## Nb₃MoN₄ [P6̄m2]
PET-OMat-S (machine-learned potential) results
lowest optical-branch frequency at the BZ center (negative for an imaginary mode): 126.7 cm^-1

## c-ZrO₂
PET-MAD-S 1.6 (machine-learned potential) results
volume: 10.9 Å^3/atom
lab value: volume 11.34 Å³/atom (diffraction)

## zinc-blende AlP [F-43m], -1.5% uniaxial strain along [110]
PET-OMat-S (machine-learned potential) results
volume: 20.7 Å^3/atom

## GaSn₃ [Fm3̄m], at the lattice parameters of GaPb₃
r2SCAN meta-GGA results
remark: doubtful
density of states within about 0.2 eV of the Fermi energy: 0.682 states/eV per atom
⟨vF⟩: 9.097 10⁵ m/s

## Pd₃AlPb₂Br₂ [Imm2]
DFT-LDA results
remark: doubtful: it includes the strain energy of another functional's geometry
E_form: -0.36 eV/atom

## TiMoAl₄ [Amm2]
MACE-MPA-0 (machine-learned potential) results
bulk modulus: 141 GPa

## Al2PAs [R3m], +2.25% biaxial strain in the (11-20) plane, other dimensions held
DFT (PBEsol) results
mean NN distance: 2.428 Å
shortest As–X distance (X in the first shell): 2.461 Å
d_max from As to its first coordination shell: 2.504 Å

## MgAl₂O₄ [R3m]
LAK results
calculated energy band gap: 5.70 eV

## ZrTe5 [Cmcm]
PBE+D3(BJ) results
D_calc: 6.265 g cm⁻³
mean NN distance: 2.893 Å
a: 3.970 Å
lattice parameter b: 14.32 Å
lattice constant c: 13.60 Å
average Zr-site bond length (8 nearest neighbors): 2.959 Å
lab value: density 6.102 g/cm³ (X-ray lattice constants), a = 3.96, b = 14.5, c = 13.78 Å (powder X-ray diffraction, on the paper's own axes)

## AuCuAl₄ [I422]
DFT (PBEsol) results
a: 6.153 Å
lattice constant c: 5.067 Å
D_calc: 6.379 g cm⁻³
mean NN distance: 2.614 Å
shortest Al–X distance (X in the first shell): 2.655 Å
d_max from Al to its first coordination shell: 2.662 Å

## TaNi₂ [I4/mmm]
MACE-MPA-0 (machine-learned potential) results
remark: without LO-TO splitting
ω_max(Γ): 215 cm^-1

## TaSe2, sheet
DFT-LDA results
density of states within about 0.2 eV of the Fermi energy: 0.616 states/eV per atom

## AlIn5As6 [Cm], +2% uniaxial strain along [010]
DFT (PBEsol) results
d_max from In to its first coordination shell: 2.664 Å
mean transverse strain ε_trans: -0.582 %

## Cu₂Ag₅In₃ [Pm], (001) biaxial strain, ε = +3%
MACE-MPA-0 (machine-learned potential) results
volume: 19.8 Å^3/atom

## V₂O₅ [C2/m]
PBE+D3(BJ) results
shortest interatomic distance involving V: 1.790 Å

## BiSe [Fm3̄m]
GFN1-xTB (tight binding) results
volume: 26.2 Å^3/atom
lab value: volume 26.87 Å³/atom (diffraction)

## Ge₂BiSbSe₅ [Cm]
DFT (PBEsol) results
volume: 25.7 Å^3/atom

## Hf₃SSe₅ [P3m1]
PET-OMAD-S+D3(BJ) (machine-learned potential) results
lowest optical-branch frequency at the BZ center (negative for an imaginary mode): 26.75 cm^-1

## Ga₂AlNAs₂ [P3m1]
PET-MAD-S 1.6 (machine-learned potential) results
E_form: -0.36 eV/atom

## InGa₆Sb₇ [R3m]
DFT (PBE) results
a: 4.441 Å
lattice constant c: 76.07 Å
D_calc: 5.313 g cm⁻³
mean NN distance: 2.700 Å
shortest Ga–X distance (X in the first shell): 2.685 Å
d_max from Ga to its first coordination shell: 2.709 Å

## GaAlSbBi [P3m1], (0001) biaxial strain, ε = +1.5%
WC results
volume: 30.9 Å^3/atom

## CdSnSi₂O₇ [C2]
DFT (PBE) results
volume: 12.4 Å^3/atom

## TaSbS5 [I4mm]
MACE-MPA-0 (machine-learned potential) results
volume: 35.5 Å^3/atom

## Janus SnSSe, biaxially strained by +1% in the (0001) plane, cell otherwise fixed
PBEsol+D3(BJ) results
me*: 0.27 m₀

## HfZr₂SnO₈ [P4̄m2]
DFT (PBEsol) results
D_calc: 7.534 g cm⁻³
mean NN distance: 2.054 Å
a: 3.574 Å
lattice constant c: 10.48 Å
average Sn-site bond length (4 nearest neighbors): 2.059 Å

## Pb₂LaTaO₆ [Pmm2]
rVV10 results
me*: 0.40 m₀

## ordered Cd₀.₂₅Zn₀.₇₅S [P4̄3m]
DFT (PBEsol) results
bulk modulus: 74 GPa

## GaP, 2D form, at the lattice parameters of GaAs
DFT (PBE) results
remark: without LO-TO splitting
ω_max(Γ): 343 cm^-1

## Ca₃SSe₂ [P6̄m2]
DFT (PBE) results
a: 4.102 Å
lattice constant c: 21.13 Å
D_calc: 3.345 g cm⁻³
mean NN distance: 2.932 Å

## Al4AsSb3 [R3m]
PBE0 results
calculated smallest direct gap: 1.784 eV

## In₃P₂Sb [Imm2]
PET-OMat-S (machine-learned potential) results
remark: without LO-TO splitting
ω_max(Γ): 300 cm^-1
lab value: In3P2Sb (alloy, F-43m): highest zone-centre phonon 295 cm⁻¹ (film, room-temperature Raman scattering)

## HfZrGe2O8 [Pm]
SevenNet-l3i5 (machine-learned potential) results
G_VRH: 28.82 GPa
VRH-averaged elastic modulus E: 77.98 GPa
Poisson's ratio (Hill): 0.353
polycrystalline longitudinal sound velocity: 4.471 km/s
transverse acoustic velocity vT in polycrystalline form: 2.132 km/s
ΘD (elastic): 313.1 K